Computed values

PBEsol predicts that the (112̄0) surface plane of Pb₃Cd₂SeTe₄ (#166) (8.8 Å thin film) has a theoretical Eg (direct) of 0.684 eV.
r2SCAN predicts that In3GaP4 (Amm2) has a Debye temperature ΘD from the average sound velocity of 329.7 K.
PBEsol predicts that a (11-20) film of PdTe (about 10 Å thick, with Pt for the outermost Pd) has a theoretical E_gap of 0.0 eV.
r2SCAN gives a neutral O interstitial in In2AlN3 (P3m1) (24-atom cell, from the pure elements) a defect formation enthalpy ΔHf of -0.4 eV.
HSE03 predicts that a 2D form of CdCl2-type CoCl₂ (thickness of 2 layers) has a theoretical E_gap of 3.9 eV. Experiment gives CoCl2 (R-3m) a band gap of 3.9 eV (film, 1 layer, scanning tunnelling spectroscopy at low temperature).
SevenNet-0+D3(BJ) (machine-learned potential) predicts that Hf₂ZrS₂Se₄ (#8) has an incompressibility of 37 GPa.
r2SCAN gives the (100) surface plane of Nb₄CN₂ (#139) (4.4 Å thin film) a theoretical E_gap of 0.0 eV.
PBE+D3(BJ) gives a neutral Te vacancy (site 4 of 4) in WMoTe4 (P21/m) (24-atom cell) an average outward displacement of the defect's nearest neighbors of 0.094 Å and a maximum host-atom displacement of 0.141 Å.
LDA predicts that CdZrO₃ (#155) (remark: doubtful: it includes the strain energy of another functional's geometry) has an E_f of -2.7 eV/atom.
PBEsol+D3 gives the (110) surface plane of zinc-blende AlSb (11.0 Å thin film) an ionization potential (IP) of 4.7 eV. In experiments on it, the ionisation energy is 5.22 eV (single crystal, (110) face, 2e+17 carriers per cm³, 300 K, p-type, photoemission threshold).
r2SCAN predicts that ordered CdS₀.₅Se₀.₅ (#156) has a volume per atom of 27 Å3/atom.
r2SCAN predicts that Ag₂Cr₃Se₄S₂Te (#143) has a total magnetic moment per atom of 0.3 μ_B/atom.
LDA gives a neutral vacant Al site (next to 3 Al and 8 Cu) in eta2-AlCu (supercell of 30 atoms) a N(E) within ~0.4 eV of EF of 0.238 states/eV per atom.
PBE predicts that YAlTaNbO₈ (#3) has a reciprocal of the direction-averaged inverse hole effective mass of 1.892 m₀.
PET-OMat-S+D3(BJ) (machine-learned potential) predicts that ordered W₀.₅Mo₀.₅Se₂ (#51) has an E_f of -0.6 eV/atom.
PBEsol gives MgZnSc₂Al₂O₈ (#44) an energy relative to the composition-weighted average of MgZnAl₄O₈ and MgZnSc₄O₈ in their F4̄3m forms of 48.16 meV atom⁻¹.
PBEsol gives Mg₂ZnSi₃N₆ (#157) (remark: doubtful: it includes the strain energy of another functional's geometry) an E_f of -0.8 eV/atom.
PBE gives the (001) surface plane of MnSe (#225) (10.2 Å thin film) (remark: doubtful: it includes the strain energy of another functional's geometry) a surface energy per unit area of 0.1 J/m^2.
PET-OMAD-S+D3(BJ) (machine-learned potential) predicts that the (101̄0) surface plane of AlInO₃ (#194) (5.6 Å thin film) has a surface energy per unit area of 1.3 J/m^2.
LDA predicts that the (010) surface of PtNiSi2 (Pmc21) (5.7 Å film) has a work function Φ of 5.0 eV.
r2SCAN predicts that the (101̄1) surface plane of SnSb₂S₂Te₂ (#166) (3.5 Å thin film) has a surface energy per unit area of 0.3 J/m^2.
PBE gives a (110)-oriented film of LiAl (thickness of about 11 Å, with substitution of the outermost Li by Cd) a theoretical E_gap of 0.0 eV.
PBEsol gives rosiaite-type SrSb₂O₆ a low-frequency dielectric constant of 9.
LDA+U gives a 2D form of CrSBr (#59) (1 layer thick) a total magnetic moment per atom of 1.0 μ_B/atom.
HSE03 predicts that orthorhombic MgSiN₂ (#33) has a theoretical largest energy gap near the Fermi level of 5.271 eV and a theoretical highest occupied to lowest unoccupied eigenvalue gap of 5.271 eV. Measurements on MgSiN2 (Pna21) find a band gap of 5.6 eV (wurtzite-type superstructure, orthorhombic, powder, X-ray absorption and emission spectroscopy).
MS2 gives In₂AlGaO₆ (#146) (remark: doubtful: it includes the strain energy of another functional's geometry) an energy relative to the composition-weighted average of InGaO₃ and InAlO₃ in their R32 forms of -1.508 meV atom⁻¹.
rev-vdW-DF2 predicts that W₂Mo₂S₅Se₃ (#8) has a volume per atom of 19 Å3/atom.
PBE predicts that the (001) surface of Co (Fm-3m) (5.3 Å film) has an average nearest-neighbour interatomic distance of 2.461 Å, a vertical distance between the film's topmost and bottommost nuclei of 3.440 Å and a shortest interatomic contact of 2.461 Å.
PBEsol gives PtPdRu₂Ni₂Si₃ (#38) a N(E) within ~0.4 eV of EF of 0.587 states/eV per atom and an energy relative to the composition-weighted average of PtPd₃Ni₂Si₃ and PtRu₃Ni₂Si₃ in their Amm2 forms of 20.58 meV atom⁻¹.
PBE gives AuAg (#187) a N(E) within ~0.2 eV of EF of 0.292 states/eV per atom and an average band velocity magnitude at EF of 12.81 10⁵ m/s.
r2SCAN gives HfTiTaN₃ (#156) a N(E) within ~0.2 eV of EF of 0.359 states/eV per atom.
PBE0@PBE predicts that a 2D form of Bi₅SbTe₉ (#8) (1 layer thick) has an E_vac − E_CBM of 3.8 eV.